DFT results

formula & space group & system & method & remark & highest phonon wavenumber at q = 0 (without LO–TO splitting) [1/cm] & experiment \\
\hline
A-type La$_{2}$O$_{3}$ & - & +2% [0001] uniaxial strain & DFT-PBE & without LO-TO splitting & 421 & unstrained La2O3 (P-3m1): highest zone-centre phonon 408 cm⁻¹ (single crystal, Raman spectroscopy) \\
InGaAlAs3 & P3m1 & - & MACE-MPA-0 (machine-learned potential) & without LO-TO splitting & 334 & - \\
cubic RbCl & Pm$\bar{3}$m, cubic & - & DFT-PBE & without LO-TO splitting & 83 & RbCl (Fm-3m): highest zone-centre phonon 118 cm⁻¹ (film, far-infrared transmission) \\
cubic Au$_{2}$Pb & Fd$\bar{3}$m, cubic & under biaxial strain of +1.6% in the (001) plane, other dimensions fixed & DFT-PBEsol & without LO-TO splitting & 171 & - \\
NiO & Fm-3m & at 20 GPa & MACE-MPA-0 (machine-learned potential) & without LO-TO splitting & 370 & NiO (Fm-3m): highest zone-centre phonon 399 cm⁻¹ (at room temperature, by infrared reflectivity, on a single crystal) \\
wurtzite BP & - & at 2.5 gigapascals & DFT (LDA) & without LO-TO splitting & 829 & BP (zinc blende, F-43m) at ambient pressure: highest zone-centre phonon 794 cm⁻¹ (300 K, Raman scattering) \\
cubic Li$_{2}$RhGa & F$\bar{4}$3m, cubic & - & SevenNet-l3i5 (machine-learned potential) & without LO-TO splitting & 423 & - \\
orthorhombic Li$_{2}$GeS$_{3}$ & Cmc2$_{1}$, orthorhombic & - & MACE-MPA-0+D3(BJ) (machine-learned potential) & without LO-TO splitting & 418 & - \\
cubic AgMnSi & F$\bar{4}$3m, cubic & - & DFT-PBE & without LO-TO splitting & 233 & - \\
rhombohedral YAlO$_{3}$ & R32, rhombohedral & uniaxially strained by +2.4% along [1$\bar{1}$00], zero transverse strain & DFT-r2SCAN & without LO-TO splitting & 696 & - \\
trigonal InGaN$_{2}$ & P3m1, trigonal & - & GFN1-xTB (tight binding) & without LO-TO splitting & 466 & - \\
tetragonal GeBiSbS$_{4}$ & I$\bar{4}$m2, tetragonal & - & MACE-MPA-0 (machine-learned potential) & without LO-TO splitting & 233 & - \\
TiSiO4 & F-43m & - & rigid-ion Morse (force field) & without LO-TO splitting & 1057 & - \\
A15 Cr$_{3}$Si & - & - & MACE-MPA-0 (machine-learned potential) & without LO-TO splitting & 351 & - \\
wurtzite InAs & P63mc & - & RPBE & without LO-TO splitting & 202 & InAs (P63mc): highest zone-centre phonon 217.2 cm⁻¹ (nanostructure, 78 K, Raman scattering) \\
monoclinic PbGe$_{2}$SiO$_{8}$ & P2, monoclinic & - & DFT-PBE & without LO-TO splitting & 771 & - \\